Simulation summary

[PET-OMat-S (machine-learned potential)] Fe-Co-Ni compound Fe2Co3Ni3 (space group Pmmm) (remark: without LO-TO splitting): top optical phonon = 276 cm-1
[PET-OMat-S (machine-learned potential)] MgGeN2 (space group P3m1) (remark: without LO-TO splitting): top optical phonon = 787 cm-1
[PBE] fluorite magnesium fluoride (remark: without LO-TO splitting): top optical phonon = 382 cm-1; vs measured: MgF2 (rutile, P42/mnm): highest zone-centre phonon 511.2 cm⁻¹ (single crystal, 300 K, Raman spectroscopy)
[PBEsol] gallium aluminum phosphide GaAlP2 (space group P3m1), -3% [11-20] uniaxial strain, lateral dimensions fixed (remark: without LO-TO splitting): top optical phonon = 454 cm-1
[MACE-MPA-0 (machine-learned potential)] Ca3Au3SbPAs (space group P-6) (remark: without LO-TO splitting): top optical phonon = 210 cm-1
[PET-OMat-S (machine-learned potential)] L12 Au3Ni, under 4 GPa (remark: without LO-TO splitting): top optical phonon = 172 cm-1
[MACE-MPA-0 (machine-learned potential)] rhenium trioxide (space group P6_322) (remark: without LO-TO splitting): top optical phonon = 817 cm-1
[SevenNet-l3i5 (machine-learned potential)] lead calcium zirconium oxide PbCaZr2O6 (space group P4/mmm) (remark: without LO-TO splitting): top optical phonon = 803 cm-1
[rev-vdW-DF2] Cd4Se3S (space group P-43m) (remark: without LO-TO splitting): top optical phonon = 246 cm-1
[PET-OMat-S (machine-learned potential)] Sc3BSn (space group Pm-3m), +2% strain applied along the [111] axis (remark: without LO-TO splitting): top optical phonon = 488 cm-1
[LDA] B1 lead selenide, -1.6% strain applied along the [110] axis (remark: without LO-TO splitting): top optical phonon = 55 cm-1; vs measured: unstrained PbSe (NaCl type, Fm-3m): zone-centre TO phonon 44 cm⁻¹ (77 K)
[PBEsol] hcp rhodium, under 4.5 GPa (remark: without LO-TO splitting): top optical phonon = 265 cm-1
[PBE] cubic SrF2 (space group Fm-3m) (remark: doubtful; without LO-TO splitting): top optical phonon = 266 cm-1; vs measured: highest zone-centre phonon 383 cm⁻¹ (fluorite, 300 K)
[vdW-DF-C09] BiGa (space group Fm-3m) (remark: without LO-TO splitting): top optical phonon = 108 cm-1
[SevenNet-l3i5 (machine-learned potential)] scandium indium oxide ScIn3O6 (space group Cm) (remark: without LO-TO splitting): top optical phonon = 616 cm-1
[rVV10] molybdenum platinum sulfide MoPtS4 (space group P-6m2) (remark: without LO-TO splitting): top optical phonon = 416 cm-1
[PBEsol] wurtzite AlAs (space group P63mc), on the lattice of GaAs (remark: without LO-TO splitting): top optical phonon = 356 cm-1; vs measured: unstrained AlAs (zinc blende, F-43m): highest zone-centre phonon 363 cm⁻¹ (Raman)
[PBEsol] aluminum nitride (remark: without LO-TO splitting): top optical phonon = 715 cm-1; vs measured: AlN (F-43m): highest zone-centre phonon 646 cm⁻¹ (film, infrared spectroscopic ellipsometry)
[PBEsol] bismuth oxyfluoride (space group R-3m), (0001) biaxial strain, ε = -1.2% (remark: without LO-TO splitting): top optical phonon = 470 cm-1
[GFN1-xTB (tight binding)] fluorite-type CoSi2 (space group Fm-3m), -1% biaxial strain in the (111) plane (remark: without LO-TO splitting): top optical phonon = 346 cm-1
[PBEsol] magnesium silicon nitride (space group R3m) (remark: without LO-TO splitting): top optical phonon = 1045 cm-1; vs measured: MgSiN2 (wurtzite-derived orthorhombic, Pna21): highest zone-centre phonon 1026 cm⁻¹ (powder, Raman)
[PET-OMAD-S (machine-learned potential)] hafnium zirconium titanium silicide HfZrTi2Si8 (space group Cm) (remark: without LO-TO splitting): top optical phonon = 445 cm-1
[PET-OMAD-S (machine-learned potential)] molybdenum disulfide, ultrathin sheet, in-plane uniaxial ε = +1.6%, ⊥ shortest lattice translation, other dimensions kept constant (remark: without LO-TO splitting): top optical phonon = 458 cm-1
[GFN1-xTB (tight binding)] tungsten molybdenum selenide WMoSe4, ultrathin sheet (remark: without LO-TO splitting): top optical phonon = 308 cm-1
[vdW-DF2] naquite (iron monosilicide) (remark: without LO-TO splitting): top optical phonon = 444 cm-1; vs measured: highest zone-centre phonon 454 cm⁻¹ (cubic B20, single crystal, 4 K, far-infrared reflectivity)
[PBEsol] silver bismuth gallium oxide Ag2BiGaO4 (space group P-3m1) (remark: without LO-TO splitting): top optical phonon = 626 cm-1
[MACE-MPA-0 (machine-learned potential)] Ga5P3As2 (space group R3m) (remark: without LO-TO splitting): top optical phonon = 356 cm-1
[MACE-MPA-0 (machine-learned potential)] lead germanide PbGe9 (space group R3m) (remark: without LO-TO splitting): top optical phonon = 263 cm-1
[PBE] CuAu-ordered GaAlN2, (110) biaxial strain, ε = -1.5% (remark: without LO-TO splitting): top optical phonon = 679 cm-1
[PET-MAD-S 1.6 (machine-learned potential)] yttrium scandium indium nitride YSc2InN4 (space group P4mm), -2.25% biaxial (001) strain at constant perpendicular cell length (remark: without LO-TO splitting): top optical phonon = 609 cm-1
[GFN1-xTB (tight binding)] 2H-tungsten disulfide (space group P6_3/mmc), (0001) biaxial strain, ε = +1.5% (remark: without LO-TO splitting): top optical phonon = 440 cm-1; vs measured: unstrained WS2 (P63/mmc): highest zone-centre phonon 438.3 cm⁻¹ (powder, 300 K, infrared reflectance)
[PET-MAD-S 1.6 (machine-learned potential)] LiAlPF (space group P63mc) (remark: without LO-TO splitting): top optical phonon = 722 cm-1